Simulation summary

Compound & Space group & Case & Method & Result & experimental value \\
\hline
δ-tantalum(III) nitride & - & - & PBEsol & mean density of states in a window of roughly ±0.2 eV centred on E$_{F}$ 0.424 states/eV per atom & - \\
ordered Sn$_{0.25}$Ge$_{0.75}$Te$_{0.25}$Se$_{0.75}$ & Pm & under biaxial strain of +2.4% in the (001) plane, other dimensions fixed & HSE06@PBE & computed bandgap 1.2 eV & - \\
Ni$_{6}$FeMn & P4/mmm & at a pressure of 5 GPa & MEAM (force field) & volume per atom 11 Å³/atom & - \\
MoSSe & Cm & at a pressure of 0.5 GPa & r2SCAN+D3(BJ) & computed bandgap 0.8 eV & MoSSe (P3m1): optical gap = 1.68 eV (film, 1 layer, photoluminescence) \\
ordered AlIn$_{0.5}$Ga$_{0.5}$O$_{3}$ & P$\bar{3}$m1 & - & LDA & hole effective mass (harmonic mean over directions) 1.469 m₀ & - \\
Zr$_{2}$PbBaO$_{6}$ & Pmm2 & +3% uniaxial deformation along [001], cell otherwise fixed & LDA & E$_{strain}$ 7.669 meV/atom & - \\
HfTi2VSi4 & Pmm2 & - & r2SCAN & volume per atom 15 Å³/atom & - \\
CrNbCN & P3m1 & - & PBE & mean density of states in a window of roughly ±0.2 eV centred on E$_{F}$ 0.520 states/eV per atom; ⟨v$_{F}$⟩ 2.592 10⁵ m/s; polarization-averaged intraband plasma energy 3.584 eV; intraband plasma frequency ω$_{p}$ (E ∥ ab) 3.949 eV; ω$_{p}$ ∥ c 2.708 eV; directionally averaged resistivity–mean free path product 12.85 10⁻¹⁶ Ω m² & - \\
NbCuO$_{3}$ & R$\bar{3}$c & +2% equibiaxial strain in (0001) & PBE & volume per atom 11 Å³/atom & unstrained NbCuO3 (C2/m): volume = 13.54 Å³/atom (diffraction) \\
Cs2LiInCl6 & R-3m & +0.8% biaxial strain in the (0001) plane & r2SCAN & m$_{e}$* 0.85 m₀ & - \\
CuGe2Zn3O6 & P4mm & at 6 GPa & rev-vdW-DF2 & a-axis lattice constant 3.810 angstrom; unit-cell edge length c 10.54 angstrom; mass density 5.436 g cm⁻³; average nearest-neighbor distance 2.009 angstrom; d$_{min}$(O–first shell) 1.937 angstrom; longest center-to-vertex distance in the O coordination polyhedron 2.130 angstrom & - \\
LiScN2Br2 & P21/c, No. 14 & - & PET-MAD-S 1.6 (machine-learned potential) & formation energy per atom -1.2 eV/atom & - \\
yttrium orthotantalate & P2$_{1}$ & - & MS2 & computed bandgap 3.3 eV & YTaO4 (phase not stated): optical gap = 5.0 eV (luminescence excitation spectrum) \\
Nb$_{2}$InAgO$_{7}$ & I$\bar{4}$m2 & at a pressure of 2.5 GPa & HSE06+D3(BJ)-ATM & computed bandgap 0.6 eV & - \\
cubic perovskite PbSnO3 & Pm-3m & - & LDA & formation energy per atom -1.6 eV/atom & - \\
Co$_{9}$Mg$_{5}$P$_{7}$ & P$\bar{6}$ & - & RPBE & mean density of states in a window of roughly ±0.4 eV centred on E$_{F}$ 0.637 states/eV per atom & - \\